Computed values

compound  symmetry  system  theory  remark  result  experiment
Hf1 O8 Sn3  C222  ε_biax = -0.75% in the (001) plane  r²SCAN  -  E_strained − E_unstrained 1.042 meV/atom; ⟨σ_∥⟩ (tension positive) -1.428 GPa  -
Sn4As3  R-3m  -  r²SCAN  doubtful: it includes the strain energy of another functional's geometry  heat of formation -0.1 eV per atom  -
Bi1 Sb1 Te3  -  2D sheet  HSE06@PBE  -  electron affinity χ 4.1 eV  -
SrLaCuO4  Fmm2  -  r²SCAN  -  a-axis length 5.426 Å; unit-cell edge length b 5.430 Å; c 12.48 Å; crystal density 6.394 g cm⁻³; mean nearest-neighbor separation 2.109 Å  -
γ′-NbCo3  -  ε_biax = -1% in the (001) plane  SCAN  -  DOS near E_F (about ±0.2 eV) 0.704 states/eV per atom; mean Fermi speed 3.024 10⁵ m/s  -
Ir1 W1  Pm-3m  at the lattice parameters of WAg  PBEsol  -  DOS near E_F (about ±0.2 eV) 1.715 states/eV per atom; mean Fermi speed 4.213 10⁵ m/s  -
In4 S1 Se2 Te1  P3m1  -  r²SCAN+D3(BJ)  -  CBM effective mass 0.10 m0  -
Ca1 Ge4 Mg7  P-43m  at the lattice parameters of CaMg7Si4  PET-OMAD-S+D3(BJ) (machine-learned potential)  -  lowest ω_opt(Γ) (< 0 if imaginary) 110.8 cm-1  -
GeSSe  I212121  -  PBE  -  heat of formation -0.3 eV per atom  -
Pb4 Se5 Sn1  I4/mmm  -  GFN1-xTB (tight binding)  -  V/N 25 A^3/atom  -
C1 N1 V1 W1  R3m  -  r²SCAN  -  V/N 10 A^3/atom  -
FeSi-type RuSi  P213  -0.75% biaxial strain in the (110) plane  RPBE  -  E_strained − E_unstrained 1.903 meV/atom; ⟨σ_∥⟩ (tension positive) -3.025 GPa  -
yttrium orthoaluminate (YAlO3)  Imma  ε_biax = -2% in the (001) plane  PBEsol  -  V/N 10 A^3/atom  unstrained YAlO3 (P63/mmc): volume = 12.34 Å³/atom (diffraction)
Al1 Ga3 O6  Cm  under uniaxial strain of +1.5% in the [001] direction, other dimensions fixed  PBEsol  -  CBM effective mass 0.25 m0  -
GaInNSb  P4/mmm  -  PBE  -  DOS near E_F (about ±0.2 eV) 0.577 states/eV per atom; mean Fermi speed 6.556 10⁵ m/s  -
zinc-blende SiGe  F-43m  -  r²SCAN  doubtful: it includes the strain energy of another functional's geometry  structural energy difference relative to the I-4m2 form -429.4 meV/atom  -
Ag1 Cu2 Ni1  P4/mmm  -  LDA  -  V/N 12 A^3/atom  -
Fe2 Mn1 Ni3  Pmmm  -  MEAM (force field)  -  V/N 12 A^3/atom  -
HfSnO4  I41/a  -  MS2  doubtful  harmonic average of the effective mass of holes over crystal directions 2.000 m0  -
Co2 Ir1 Ni1  P4/mmm  external pressure of 12 GPa  PBEsol  -  net spin moment 1.0 μB/atom  -
Pb1 S2 Zn1  R3m  -  PBE  -  calculated energy gap 0.9 eV  -
Au3 Cu3 Sn2  Amm2  -  PBEsol  -  maximum distance from Sn to its first-shell neighbors 3.159 Å  -
Ag2 Mg1  Fd-3m  -  r²SCAN  without LO-TO splitting  maximum zone-center phonon frequency (no LO-TO splitting) 255 cm-1  -
Ba2 O6 Ru1 Zr1  Fm-3m  -  PBEsol  -  a-axis length 8.141 Å; crystal density 6.930 g cm⁻³; mean nearest-neighbor separation 2.177 Å  -